As substituting for N (next to 2 Si and 2 Sn) in Sn3GeSi2N8 (space group R3m) (1 in 16) was studied in GGA-PBEsol, where its substitution energy equals 3.20 eV.
Nb$_{24}$Te$_7$Br (space group Pmmm, #47) (middle pair) was studied in r²SCAN (remark: doubtful), where its interaction energy of the pair (negative for attraction) equals 0.005 eV.
La$_2$YB$_6$ (space group R$\bar{3}$m, #166) was studied in r²SCAN, where its longitudinal speed of sound in a polycrystal equals 6.231 km/s, its transverse speed of sound in a polycrystal equals 3.618 km/s and its elastic Debye temperature equals 503.1 K.
Within WC, the (010) surface of Au2Ag3 (space group Immm) (8.2 Å film) is found to have a theoretical band gap of 0.00 eV.
Within GGA-PBEsol, a neutral vacancy on the Si sublattice in CaAl$_2$Si$_2$ (space group P6$_3$/mmc, #194) (30-atom cell) is found to have a density of states within about 0.4 eV of the Fermi level of 0.259 states/eV per atom.
A W_Hf center in HfTiGa2 (space group P4/mmm) (on 1 of 8 sublattice sites) was studied in PET-OMAD-S (machine-learned potential), where its substitution energy equals 1.20 eV.
Within r²SCAN+rVV10, a neutral Al-on-P antisite in Al4PAs3 (space group I-42m) (64-atom cell) is found to have a net spin moment of the cell of 2 μB and a largest spin moment on one atom of 0.350 μB.
Within GGA-PBEsol, HfTaMn$_2$ (space group P4/mmm, #123) is found to have a volume of 14.5 Å³/atom.
Within r²SCAN, a substitutional F impurity at the O site (site 4 of 6) in ZrW$_2$O$_8$ (space group Pmn2$_1$, #31) (1 in 32) is found to have a substitution energy of -0.02 eV.
Within HSE, the (001) surface of Hf2ZrCN2 (space group Immm) (9.7 Å film) is found to have a work function of 2.72 eV.
A neutral vacancy on the C sublattice in Ge$_3$Si$_2$C (space group P3m1, #156) (24-atom cell, from the pure elements) was studied in PET-OMAD-S (machine-learned potential), where its formation energy equals -1.78 eV.
Within PET-MAD-S 1.6 (machine-learned potential), a substitutional P impurity at the Se site (site 3 of 3) in Pb$_4$SnS$_2$Se$_3$ (space group R3m, #160) (1 in 12) is found to have a substitution energy of 1.21 eV.
The (100) facet of PbCdSnTe$_3$ (space group Imm2, #44) (8.8 Å film) was studied in HSE, where its theoretical band gap equals 0.59 eV.
Within HSE, Cs$_3$GaF$_6$ (space group R$\bar{3}$, #148) is found to have a lattice constant a of 6.782 Å, a lattice constant c of 15.97 Å, a density of 4.561 g/cm³, a mean distance to the nearest neighbour of 2.239 Å and a shortest distance between two atoms of 1.911 Å.
Within r²SCAN+rVV10, Ti$_2$MnSe$_4$S$_2$ (space group C2/m, #12) is found to have a net magnetic moment of 0.34 μB/atom.
Within rVV10, a two-dimensional (2D) nanosheet of PtTe$_2$ (space group P6$_3$mc, #186) (2 layers) is found to have a work function of 4.46 eV. Experimentally, PtTe2 (1T, P-3m1) has a work function of 4.65 eV (single crystal, (001) face, ultraviolet photoelectron spectroscopy).
Within SG4, a substitutional Ge impurity at the Bi site in SrZnBiF (space group P4/nmm, #129) (1 in 8) is found to have a substitution energy of -0.16 eV.
Pd5AuCu8 (space group Amm2) was studied in r²SCAN, where its theoretical band gap equals 0.00 eV.
Within DD-RSH-CAM, a neutral O vacancy (6-fold site) in Ba2LaNbO6 (space group I4/m) (40-atom cell) is found to have a theoretical widest gap near the Fermi level of 3.292 eV, a theoretical gap between filled and empty levels of 0.000 eV and a largest spin moment on one atom of 0.175 μB.
A substitutional S impurity at the O site (site 3 of 7) in K$_2$Mo$_2$O$_7$ (space group P$\bar{1}$, #2) (1 in 28) was studied in LDA, where its theoretical widest gap near the Fermi level equals 2.421 eV and its theoretical gap between filled and empty levels equals 2.421 eV.
The (100) facet of BaAgBi (space group P4/nmm, #129) (10.0 Å film) was studied in GGA-PBEsol, where its surface energy equals 0.59 J/m2.
Within LDA, Ca$_2$Ir$_2$RuAu (space group C2/m, #12) is found to have a density of states within about 0.4 eV of the Fermi level of 0.883 states/eV per atom.
Within GGA-PBEsol, ScSe (space group Cmcm, #63) is found to have a density of states within about 0.4 eV of the Fermi level of 0.476 states/eV per atom.
Within OFR2, Al$_3$SbAs$_2$ (space group Cmcm, #63) is found to have a volume of 19.7 Å³/atom.